Computed values

1. PbHf3O8 (P-42m): DFT (r2SCAN) magnetic moment 0.00 Bohr magnetons per atom
2. trigonal MoMn₃Ga₂C₂ (P3m1): DFT (r2SCAN) atomic volume 11.8 A^3/atom
3. orthorhombic Fe₂O(O₂)₂ (Imm2): r²SCAN+U B0 113 GPa
4. orthorhombic Y₃Si₅ON₉ (Pbcm): r²SCANh computed band gap 3.70 eV; vs observed: band gap = 4.0 eV (powder)
5. AuO (P21/c), no spin: r²SCAN+rVV10 atomic volume 14.4 A^3/atom
6. monoclinic PrZn₃WN₅ (P2₁): DFT (r2SCAN) ρ 7.28 g cm⁻³, decomposition energy (negative if stable) 37 meV atom⁻¹
7. hexagonal Mn₃SiB (P-6m2): DFT (r2SCAN) shear modulus μ 76 GPa, E 194 GPa
8. CuMoO4 (C2/c): r²SCAN+U (remark: not an altermagnet) current spin polarization along the optimal direction 0.00 %, maximum altermagnetic spin splitting 0.00 eV, mean altermagnetic spin-splitting energy ⟨ΔE⟩ 0.000 eV